Calculated properties

[optB86b-vdW] tetragonal dihafnium silicide (Hf₂Si) (I4/mcm): ΔH_f = -0.74 eV per atom [lab value: formation enthalpy -190 kJ/mol (298 K)]
[r2SCAN] orthorhombic Ti₂HfGe (Cmcm): ΔH_f = -0.50 eV per atom
[r2SCAN+rVV10] Tl2GeS3 (P-1): ΔH_f = -0.50 eV per atom
[HSE06] monoclinic Ga₆Sr₅O₁₄ (P2₁/c): ΔH_f = -2.41 eV per atom
[r2SCAN] tetragonal Au₈Ni₄La (I4/mmm): ΔH_f = -0.22 eV per atom
[HSE06+D3] triclinic SrUO₈Se₂ (P-1): ΔH_f = -2.12 eV per atom
[r2SCAN0] rhombohedral InY₃O₆ (R-3): ΔH_f = -3.40 eV per atom
[r2SCAN+rVV10] rhombohedral Mg₈Sc₃ (R-3m): ΔH_f = -0.02 eV per atom
[r2SCAN+rVV10] hexagonal SnCuLa₃Se₇ (P6₃): ΔH_f = -1.65 eV per atom
[r2SCAN+rVV10] Al4SiO8 (P-1): ΔH_f = -3.27 eV per atom
[r2SCANh] rhombohedral Al₄CdP₄Se (R3m): ΔH_f = -0.74 eV per atom
[r2SCAN] Cu3Au-type Pt₃Sc: ΔH_f = -1.12 eV per atom [lab value: formation enthalpy -380 kJ/mol]
[r2SCAN+rVV10] tetragonal ZnBaAsF (P4/nmm): ΔH_f = -2.14 eV per atom
[r2SCAN] trigonal Y₂CF₂ (P-3m1): ΔH_f = -2.70 eV per atom
[r2SCAN+rVV10] tetragonal La₂PbS₄ (I-42d): ΔH_f = -2.00 eV per atom
[r2SCAN+rVV10] BaCaMgP2 (Cmc21): ΔH_f = -1.20 eV per atom
[r2SCAN+rVV10] CaTi3O7 (Pnma): ΔH_f = -3.33 eV per atom
[r2SCAN] orthorhombic GaPd₂ (Pnma): ΔH_f = -0.65 eV per atom [lab value: formation enthalpy -193 kJ/mol (give or take 0.021, by high-temperature direct synthesis calorimetry)]
[r2SCAN] ZrNbB4 (P6/mmm): ΔH_f = -0.92 eV per atom
[r2SCAN] Ho6NpO12 (R-3): ΔH_f = -3.84 eV per atom
[r2SCAN] LaSc2O4 (Cmcm): ΔH_f = -3.60 eV per atom
[HSE06] tetragonal Sn₂Al₂Ca₃SiO₁₂ (I4₁/acd): ΔH_f = -2.76 eV per atom
[r2SCAN+rVV10] InSbS2 (R-3m): ΔH_f = -0.45 eV per atom
[r2SCAN] Sc8As4Se3 (C2/m): ΔH_f = -1.58 eV per atom
[HSE06+D3] orthorhombic Cs₂GeTe₄ (Pnma): ΔH_f = -0.69 eV per atom
[r2SCAN] tetragonal dinickel nitride (Ni₂N) (P4/mmm): ΔH_f = 0.09 eV per atom
[vdW-DF3-opt2] tetragonal Ta₂Se (P4/nmm): ΔH_f = -0.46 eV per atom
[r2SCANh] Ti3GeO8 (Amm2): ΔH_f = -2.95 eV per atom
[r2SCAN+rVV10] orthorhombic Hf₂ThN₄ (Cmcm): ΔH_f = -1.98 eV per atom
[r2SCANh] tetragonal Ca₂Ge₇O₁₆ (P-4b2): ΔH_f = -2.13 eV per atom
[r2SCAN] monoclinic NbHf₅C₆ (C2/m): ΔH_f = -1.03 eV per atom
[r2SCAN] monoclinic AlZn₁₁Y (C2/m): ΔH_f = -0.21 eV per atom